First-principles data

Formula	Space group	System	Theory	Remark	Result	expt.
Ir₂Cu intermetallic	I4/mcm	-	r²SCAN+rVV10	doubtful: it includes the strain energy of another functional's geometry	formation enthalpy 0.41 eV/atom	-
Rb4CrS4	P-43m	-	LDA	-	reciprocal of the direction-averaged inverse hole effective mass 2.398 m_e; maximum atom-resolved spin moment 1.782 μB	-
BaSrHf₂O₆ (barium strontium hafnium oxide)	R3m	constrained to the BaSrTi₂O₆ lattice	PBEsol	-	calculated minimum direct band gap 3.654 eV	-
AgSn₃ intermetallic	P6̄m2	-	PBE	-	Debye temperature Θ_D from the average sound velocity 123.9 K	-
ZrSnS2Se2	-	sheet, +1.2% biaxial strain in its plane	WC	-	work function 6.10 eV	-
Sr₂ZrTiO₆ (strontium zirconium titanium oxide)	P4mm	-	PBEsol	-	calculated band gap E_g 1.94 eV	-
lanarkite (Pb₂SO₅)	-	-	PBEsol	doubtful	reciprocal of the direction-averaged inverse hole effective mass 1.748 m_e	-
Ge1 N4 Si2	Cc	uniaxial strain ε = -0.5% along [010]	SevenNet-0+D3(BJ) (machine-learned potential)	-	total energy per atom referenced to zero strain 0.251 meV/atom; uniaxial stress σ (positive in tension) -1.607 GPa	-
InAlN₂ (indium aluminum nitride)	Pna2₁	-	HSE06@PBE	-	calculated band gap E_g 2.73 eV	Al0.5In0.5N (alloy, wurtzite, P63mc): optical gap 2.56 eV (film, sputtered on sapphire, degenerate n-type 10^20-10^21 cm-3, Burstein-Moss shifted)
Al2GaAs3	I-4m2	+3% biaxial strain in the (110) plane, other dimensions held	GFN1-xTB (tight binding)	-	total energy per atom referenced to zero strain 15.87 meV/atom; mean in-plane stress σ_∥ (positive = tensile) 3.442 GPa	-
ScInS3	-	sheet	GLLB-SC	-	calculated minimum direct band gap 2.467 eV	-
KAuCl₂ (potassium gold chloride)	Amm2	-	revPBE	-	CBM effective mass 0.34 m_e	-
CsCl-type MgPd	Pm-3m	-	LDA	-	density of states within about 0.2 eV of the Fermi energy 0.422 states/eV per atom; direction-averaged Drude plasma frequency 7.649 eV; product of resistivity and electron mean free path, averaged over directions 7.941 10⁻¹⁶ Ω m²	-
osbornite (titanium mononitride)	-	-	LDA	-	B_0 326 GPa	bulk modulus 318 GPa (rock-salt)
As1 Mg2 O5	Pnnm	uniaxial strain ε = -3% along [010]	PBEsol	-	lattice constant a 8.279 Å; cell length b 8.137 Å; cell parameter along the c axis 6.198 Å; ρ_calc 3.238 g/cm³; average nearest-neighbor distance 1.809 Å; shortest As–neighbor distance in the first coordination shell 1.710 Å	-
titania	Fm3̄m	constrained to the HfO₂ lattice	r²SCAN	-	calculated band gap E_g 1.36 eV	unstrained TiO2 (anatase, I41/amd): band gap 3.2 eV
GeSi4	C2/m	+3% uniaxial strain along [010], other dimensions held	LDA	-	reciprocal of the direction-averaged inverse hole effective mass 0.183 m_e	-
Zr₃Ag₄Ge₂ (zirconium silver germanide)	P6̄2m	-	PBE	-	formation enthalpy -0.34 eV/atom	-
NiAs-type rhodium monotelluride	-	-	HSE06	-	calculated band gap E_g 0.00 eV	-
R8 silicon	R3̄	ε_biax = +1% in the (0001) plane	SevenNet-0 (machine-learned potential)	-	total energy per atom referenced to zero strain -16.28 meV/atom; mean in-plane stress σ_∥ (positive = tensile) 1.881 GPa	-
Co2 Ge1 Ru2 Si3	Pm	-	PBEsol	-	density of states within about 0.2 eV of the Fermi energy 0.636 states/eV per atom; spin polarisation near the Fermi level 1.67 %; maximum atom-resolved spin moment 0.481 μB	-
fcc copper	-	-	PBE	-	density of states within about 0.2 eV of the Fermi energy 0.294 states/eV per atom; mean Fermi speed 11.24 10⁵ m/s	-
Sc₂GaAlO₆ (scandium gallium aluminum oxide)	R3	-	PBEsol	-	lowest zone-center optical phonon frequency (negative if imaginary) 196.2 cm-1; average electronic part of the relative permittivity 4.414	-
Al6 N1 P5	P31m	ε_biax = +2.4% in the (0001) plane	PBEsol	without LO-TO splitting	top zone-centre optical mode 588 cm-1	-